Calculated properties

Sc5InY2N8 in Pm / PET-OMat-S (machine-learned potential) / formation enthalpy -1.60 eV per atom
ZrTi5N6 in C2/m / PET-MAD-S 1.6 (machine-learned potential) / formation enthalpy -1.96 eV per atom
Ti2TaPd3SiGe2 in Pm / r²SCAN / formation enthalpy -0.66 eV per atom
Y2ScAl2InN6 in C2/m / vdW-DF-C09 (remark: doubtful: it includes the strain energy of another functional's geometry) / formation enthalpy -1.52 eV per atom
Ge3Sn in P3m1 / r2SCAN+SOC (remark: doubtful: it includes the strain energy of another functional's geometry) / formation enthalpy 0.07 eV per atom
TaNbN2 in Cmc21 / GGA-PBEsol / formation enthalpy -1.33 eV per atom
BiSb3SeTe5 in Cm / PBE+D3(BJ) / formation enthalpy -0.18 eV per atom
TiMoNH in R3m / GGA-PBE / formation enthalpy -0.70 eV per atom
SrAlSi in P-6m2 / WC (remark: doubtful: it includes the strain energy of another functional's geometry) / formation enthalpy -0.42 eV per atom
Hf4TiSe10 in C2/m / PBE+D3(BJ) / formation enthalpy -1.28 eV per atom
ScZrGa2 in Pmmm / PET-OMat-S (machine-learned potential) / formation enthalpy -0.54 eV per atom
LaCuOTe in P4/nmm / GGA-PBEsol / formation enthalpy -1.94 eV per atom
2H-aluminum nitride / TPSS (remark: doubtful: it includes the strain energy of another functional's geometry) / formation enthalpy -1.49 eV per atom [experiment: formation enthalpy = -318 kJ/mol (298.15 K)]
AlB3As4 in P-43m / PBEsol+D3 (remark: doubtful: it includes the strain energy of another functional's geometry) / formation enthalpy 0.08 eV per atom
CdGeSe3 in R3m, two-dimensional (2D) nanosheet, 1 ML / optB86b-vdW (remark: doubtful: it includes the strain energy of another functional's geometry) / formation enthalpy -0.12 eV per atom
Ti2TaNbMo2Si12 in C2 / PET-OMAD-S (machine-learned potential) / formation enthalpy -0.62 eV per atom
Fe6AsP2 in P-6 / GGA-PBE / formation enthalpy -0.35 eV per atom
SnSi4CGe4 in Imm2 / r2SCAN+D3(BJ) (remark: doubtful: it includes the strain energy of another functional's geometry) / formation enthalpy 0.24 eV per atom
Janus PtSSe in P3m1 / PET-OMat-S (machine-learned potential) (remark: doubtful: it includes the strain energy of another functional's geometry) / formation enthalpy -0.34 eV per atom
FeNiTlTeS in C2221 / SCAN (remark: not the ground state; doubtful: it includes the strain energy of another functional's geometry) / formation enthalpy -0.23 eV per atom
TaNb2C3 in Immm / rev-vdW-DF2 (remark: doubtful: it includes the strain energy of another functional's geometry) / formation enthalpy -0.68 eV per atom
BiSbSeTe2 in Pm / LDA (remark: doubtful: it includes the strain energy of another functional's geometry) / formation enthalpy -0.19 eV per atom
W14TaMo in I-42m / PET-OMat-S (machine-learned potential) / formation enthalpy 0.09 eV per atom
NbMoCo2Si2 in Pmn21 / WC (remark: doubtful: it includes the strain energy of another functional's geometry) / formation enthalpy -0.64 eV per atom
Sn3GeSe8 in P-3m1 / optB86b-vdW (remark: doubtful: it includes the strain energy of another functional's geometry) / formation enthalpy -0.30 eV per atom
Sb2SeSI2 in Pmc21 / PBE+D3(BJ) / formation enthalpy -0.52 eV per atom
TaNbSe8 in P422 / GGA-PBEsol / formation enthalpy -0.57 eV per atom
AgAuHg2Te2I2 in Pmc21 / GGA-PBEsol / formation enthalpy -0.19 eV per atom
silver perrhenate scheelite / r²SCAN / formation enthalpy -1.41 eV per atom [experiment: formation enthalpy = -736.4 kJ/mol]
Na4Zn2SnGeO8 in P-1 / GGA-PBE / formation enthalpy -1.61 eV per atom
NaLiNb2O6 in R3 / GGA-PBE / formation enthalpy -2.50 eV per atom
orthorhombic chromium(II) iodide / r2SCAN+rVV10 (remark: doubtful: it includes the strain energy of another functional's geometry) / formation enthalpy -0.84 eV per atom [experiment: formation enthalpy = -159 kJ/mol (orthorhombic)]